r2SCAN+D3(BJ) run on delta′-NbN in P6_3/mmc, #194 finished: calculated band gap = 0.00 eV; vs experimental value: NbN (δ, cubic, Fm-3m): band gap 0 eV (a metal, no gap)
DFT (LDA) run on PtPdSe2S2 in P21/c, (001) surface, 11.3 Å film finished: calculated band gap = 0.00 eV
DFT-r2SCAN run on titanium nickel silicide TiNiSi2 in Pmmn, #59, (001)-oriented surface, 9.7-Å-thick slab finished: calculated band gap = 0.00 eV
HSE06@PBE run on CsTlClBr in P4mm, (110) surface, 3.4 Å film finished: calculated band gap = 4.12 eV
HSE06@PBE run on SrCdGeTe4, (100)-oriented film, film thickness ~13 Å, plane indexed on the ordered lattice, Se replacing the outermost Te atoms finished: calculated band gap = 1.26 eV
mBJ run on brizziite (NaSbO3) finished: calculated band gap = 4.98 eV; vs experimental value: band gap 3.6 eV (ilmenite)
DFT (LDA) run on wurtzite AlSb in P6_3mc, #186, (10-10)-oriented surface, 11.3-Å-thick slab finished: calculated band gap = 1.01 eV; vs experimental value: bulk AlSb (zincblende, F-43m): band gap 1.65 eV
PBE+D3(BJ) run on indium sulfide InS in P-6m2, #187, freestanding sheet, 1 layer thick finished: calculated band gap = 1.92 eV; vs experimental value: bulk InS (orthorhombic, Pnnm): band gap 1.9 eV
DFT-PBE run on LiMgN in Pnma finished: calculated band gap = 2.37 eV; vs experimental value: LiMgN (alloy, Fm-3m): band gap 3.2 eV (photoacoustic spectroscopy)
PBE0@PBE run on Cs2GeF6 in Fm-3m, #225, (110)-oriented surface, 6.5-Å-thick slab finished: calculated band gap = 8.98 eV
DFT-PBE run on ZnSiN2 in R3m, #160, (11-20)-oriented surface, 4.6-Å-thick slab finished: calculated band gap = 1.04 eV
HSE06@PBE run on Janus SnSSe, freestanding sheet, 1 layer thick finished: calculated band gap = 1.61 eV; vs experimental value: SnSSe (alloy, P-3m1): band gap 1.59 eV (nanostructure, diffuse reflectance)
DFT-PBE run on R-Nb2O5 in C2/m, (100) surface, 6.5 Å film finished: calculated band gap = 1.95 eV; vs experimental value: Nb2O5 (phase not stated): band gap 3.4 eV (n-type)
DFT-PBEsol run on tetragonal SrHfO3 finished: calculated band gap = 4.07 eV; vs experimental value: SrHfO3 (cubic perovskite, Pm-3m): band gap 6.1 eV
revTPSS run on B1 KF, (001)-oriented surface, 21.2-Å-thick slab finished: calculated band gap = 5.49 eV; vs experimental value: bulk KF (Fm-3m): band gap 10.5 eV
BLYP run on iron nickel boride FeNiB2 in Amm2, #38, (010)-oriented surface, 7.0-Å-thick slab finished: calculated band gap = 0.00 eV
DFT-HSE06 run on In2AlPAs2 in Cm, #8 (remark: doubtful: the result may owe much to the strain of another method's geometry) finished: calculated band gap = 1.75 eV
DFT-PBE run on VTiCN in R3m, (11-20) surface, 5.9 Å film finished: calculated band gap = 0.00 eV
revPBE run on tantalum vanadium oxide TaVO5 in Pmn2_1, #31, (100)-oriented surface, 7.5-Å-thick slab finished: calculated band gap = 1.96 eV
DFT-PBEsol run on RbAgB2F8 in Amm2 finished: calculated band gap = 3.65 eV
DFT-PBE run on barium rhodium silver arsenide BaRhAgAs2 in I-4m2, #119, (100)-oriented surface, 6.7-Å-thick slab finished: calculated band gap = 0.00 eV
HSE06@PBE run on magnesium zinc oxide MgZnO2 in P-4m2, #115 finished: calculated band gap = 3.61 eV; vs experimental value: Mg0.5Zn0.5O (alloy): band gap 4.5 eV (film)
DFT (LDA) run on orthorhombic GeSe, freestanding sheet, 1 layer thick finished: calculated band gap = 0.81 eV; vs experimental value: GeSe (Pnma): band gap 1.26 eV (nanostructure, 4 layers, diffuse reflectance)
DFT-r2SCAN run on Au2InSn intermetallic in Pmn2_1, #31, (100)-oriented surface, 8.1-Å-thick slab finished: calculated band gap = 0.00 eV
DFT-PBE run on ZrTiO4 in P21212, (010) surface, 7.7 Å film finished: calculated band gap = 2.60 eV; vs experimental value: bulk ZrTiO4 (alloy, Pbcn): band gap 3.65 eV (diffuse reflectance at room temperature)
HSE06@PBE run on 3C-SiC in F-43m, #216, (110)-oriented surface, H-terminated 6.2 Å slab finished: calculated band gap = 3.43 eV; vs experimental value: bulk SiC (3C, F-43m): band gap 2.3 eV (indirect)
DFT-HSE06 run on B6As2PSb3 in P31m, #157 finished: calculated band gap = 1.08 eV
PBE+D3(BJ) run on CaH2O2 in P-3m1 finished: calculated band gap = 4.32 eV
DFT-r2SCAN run on hafnium tantalum carbide HfTa4C5 in C2/m, #12, (100)-oriented surface, 4.6-Å-thick slab finished: calculated band gap = 0.00 eV
DFT-PBEsol run on tungsten molybdenum boride WMoB4 in R3m, #160, (11-20)-oriented surface, 6.0-Å-thick slab finished: calculated band gap = 0.00 eV
DFT-PBEsol run on tin silicide SnSi5 in P3m1, #156, (11-20)-oriented surface, H-terminated 8.0 Å slab finished: calculated band gap = 1.09 eV
HSE06@PBE run on gallium aluminum nitride GaAlN2 in P3m1, #156, (11-20)-oriented surface, 7.9-Å-thick slab finished: calculated band gap = 3.28 eV